Calculated properties

Q: What does WC give for AuLiS$_2$ [No. 58]?
A: The computed bandgap energy is 0.91 eV.

Task: estimate the PBE+U result for Sn$_3$CrRb$_2$O$_9$ [No. 194].
Answer: unit-cell edge length a 7.234 Å and lattice parameter c 10.28 Å

Task: estimate the GFN1-xTB (tight binding) result for In$_6$P$_5$As [No. 115] (remark: without LO-TO splitting).
Answer: ω$_{max}$(Γ) 354 1/cm

Task: estimate the DFT-PBE result for Fe$_4$Ni$_3$ [No. 12].
Answer: net magnetization 1.67 μB per atom

Task: estimate the r2SCAN+rVV10 result for SnGeO$_2$ [No. 129] (+3% biaxial strain in the (001) plane, other dimensions held).
Answer: energy relative to the unstrained structure 17.89 meV/atom and average in-plane stress (σ$_{xx}$ + σ$_{yy}$)/2 (tensile > 0) 6.125 GPa

Q: What does DFT (LDA) give for Nb$_3$Hf$_3$C$_4$ [No. 156]?
A: The atomic volume is 13.6 Å3/atom.

Task: estimate the AM05 result for lead titanate [No. 160].
Answer: atomic volume 12.4 Å3/atom
Experiment gives PbTiO3 (P4mm) a volume of 12.66 Å³/atom (90 K, diffraction).

Task: estimate the PBEsol+D3(BJ) result for rock-salt cesium bromide (-1.5% biaxial strain in the (001) plane) (remark: without LO-TO splitting).
Answer: ω$_{max}$(Γ) 100 1/cm
Measurements on unstrained CsBr (Pm-3m) find a highest zone-centre phonon of 76.39 cm⁻¹ (measured phonon dispersion).

Q: What does HSEsol give for PbSn$_4$GeSe$_6$ [No. 12] (remark: doubtful: the step to a band edge, which was taken from another method's bands, may not hold here)?
A: The computed bandgap energy is 0.00 eV.

Q: What does DFT (r2SCAN) give for Pb$_6$S$_5$Se [No. 187] (remark: doubtful)?
A: The electron effective mass m* is 0.30 m₀.

Task: estimate the DFT (LDA) result for NiRu [No. 156].
Answer: density of electronic states g(E) within roughly 0.2 eV on either side of the Fermi level 1.465 states/eV per atom and highest spin moment of any atom 0.002 μB

Task: estimate the DFT-PBE result for K2AuAlI6 [P4/mmm] (at 2 GPa).
Answer: density of electronic states g(E) within roughly 0.2 eV on either side of the Fermi level 0.094 states/eV per atom

Q: What does DFT-PBEsol give for Hf$_2$ZnCaO$_6$ [No. 123] (remark: doubtful)?
A: The formation enthalpy is -2.71 eV atom⁻¹.

Q: What does DFT-PBEsol give for SrAg$_4$P$_2$ [No. 166]?
A: The density of electronic states g(E) within roughly 0.2 eV on either side of the Fermi level is 0.120 states/eV per atom.

Task: estimate the GFN1-xTB (tight binding) result for SnSi$_4$C$_5$ [No. 119] (+3% biaxial strain in the (100) plane).
Answer: computed min. direct gap 2.010 eV

Task: estimate the DFT-PBE result for CdMgTe$_2$ [No. 31].
Answer: atomic volume 35.4 Å3/atom